DFT results

- ZnN6 [C2], -3% biaxial strain in the (001) plane, other dimensions held: PET-MAD-S 1.6+D3(BJ) (machine-learned potential) strain energy 4.554 meV/atom, mean in-plane stress σ∥ (positive = tensile) -1.889 GPa
- rhombohedral AgHoO2 [#166]: r²SCAN (remark: not the ground state) E_form -2.42 eV/atom
- cubic KYHfTiO6 [#216]: TASK me* 0.60 m_e
- AlGaS2Se [Cmc21], +1.6% biaxial strain in the (010) plane, other dimensions held: mTASK (remark: doubtful) me* 0.47 m_e
- monoclinic Pd5Cd [#12]: GGA-PBEsol calculated energy band gap 0.00 eV
- hafnon (hafnium silicate), -0.5% uniaxial strain along [001]: GGA-PBEsol (remark: doubtful: two programs disagree under PBEsol) hole effective mass (harmonic mean over directions) 2.203 m_e
- monoclinic acetonitrile (C2H3N) [#14], at 1.5 GPa: r2SCAN+D3(BJ)-ATM (remark: doubtful) hole effective mass (harmonic mean over directions) 3.819 m_e
- tetragonal Sr2TaO4 [#139], +3% uniaxial strain along [100]: r²SCAN calculated energy band gap 0.00 eV
- monoclinic Mg4SSe2Te [#5]: SevenNet-l3i5 (machine-learned potential) E_form -1.18 eV/atom
- hexagonal LaCuGe [#187], +0.75% biaxial strain in the (0001) plane: r²SCAN lowest q = 0 optical phonon frequency ν_opt (minus sign if imaginary) 105.2 cm-1
- trigonal AuNiAl2 [#156]: GGA-PBEsol E_form -0.16 eV/atom
- trigonal Cd4S2SeTe [#156], -1% uniaxial strain along [0001]: MACE-MPA-0 (machine-learned potential) (remark: without LO-TO splitting) top zone-centre optical mode 263 cm-1
- C26H16O2 [P21/c], at 0.5 GPa: HSE06+D3 volume per atom 9.5 Å³/atom [expt.: C26H16O2 (P21/c) at ambient pressure: volume = 10.26 Å³/atom (296 K, diffraction)]
- tetragonal Mn2Al [#139]: optPBE-vdW volume per atom 11.6 Å³/atom
- orthorhombic MoAu2 [#63]: HSE (remark: doubtful: it includes the strain energy of another functional's geometry) E_form 0.38 eV/atom
- cubic Cs2LiAlH6 [#225]: GGA-PBEsol refractive index at 193 nm 1.367, extinction coefficient at 193 nm 1.139, direction-averaged n(0) 2.037, birefringence (ne − no) 0.000
- cubic perovskite potassium niobate: r²SCAN volume per atom 12.8 Å³/atom [expt.: KNbO3 (P4mm): volume = 12.98 Å³/atom (diffraction)]
- Ti2Fe3Al [P4/mmm], +1% uniaxial strain along [001]: PET-OMat-S (machine-learned potential) volume per atom 12.6 Å³/atom
- La3NbO7 [Pnma]: GGA-PBEsol bulk elastic modulus 112 GPa
- fluorite americium dioxide: r2SCAN-L maximum site-projected spin moment 5.251 μB
- rhombohedral Ge3Pb6C [#160]: PET-OMAD-S (machine-learned potential) lowest q = 0 optical phonon frequency ν_opt (minus sign if imaginary) 12.11 cm-1
- monoclinic Zn6SSe2Te3 [#6]: WC me* 0.10 m_e
- tetragonal BaMgAuSi2 [#119]: r²SCAN density of electronic states g(E) within roughly 0.2 eV on either side of the Fermi level 0.276 states/eV per atom, VRH shear modulus G 48.00 GPa, VRH-averaged elastic modulus E 117.0 GPa, C11 121.2 GPa, C12 38.57 GPa, C13 44.17 GPa
- CrCo7 [P4/mmm]: r²SCAN calculated energy band gap 0.00 eV
- CsMg4Bi3 [P4/mmm]: PET-OMat-S (machine-learned potential) C44 8.05 GPa, Poisson's ratio (Hill) 0.268, speed of sound (longitudinal, polycrystalline) 2.560 km/s, transverse wave speed cT in a polycrystalline solid 1.441 km/s, elastic-constant Debye temperature TD 146.1 K
- tetragonal Sc4Ti2N [#139]: GGA-PBEsol density of electronic states g(E) within roughly 0.2 eV on either side of the Fermi level 1.500 states/eV per atom, spin polarization near the Fermi level 3.75 %, maximum site-projected spin moment 0.912 μB
- In4GaB2N7 [Imm2]: MACE-MPA-0 (machine-learned potential) lowest q = 0 optical phonon frequency ν_opt (minus sign if imaginary) -368.2 cm-1
- cubic TaRuFeAl [#216]: MACE-MPA-0 (machine-learned potential) (remark: without LO-TO splitting) top zone-centre optical mode 313 cm-1
- tetragonal Na2La2BiCl5 [#139]: HSE06+D3(BJ) me* 0.18 m_e
- hexagonal Fe3Pb [#194]: SevenNet-0 (machine-learned potential) bulk elastic modulus 59 GPa
- CaScMg4Cu4 [P-1]: GGA-PBEsol E_form -0.05 eV/atom
- tetragonal Sc4RhCu3 [#123]: GGA-PBEsol (remark: without LO-TO splitting) top zone-centre optical mode 268 cm-1